Computed values

LaSbTe in P4/nmm, (001) surface, slab: large by the study of adsorption in BEEF-vdW (on RPBE's structures) => Bayesian error estimate σ for the adsorption energy of oxygen (BEEF-vdW) 0.31 eV
BiCrO3 in Pnma by HSE06 hybrid DFT => maximum local moment m_max 2.43 μB, saturation magnetic polarisation J_s 0.00 T, E(lowest non-FM order) − E(FM) -33 meV per magnetic atom; vs measured: BiCrO3 (C2/c): saturation moment per atom 0.01 μB (in a saturating field, approximate weak net moment of antiferromagnet, below 120 K); BiCrO3 (monoclinic distorted perovskite, C2/c): ordered moment 2.55 μB (powder, for Cr, neutron diffraction)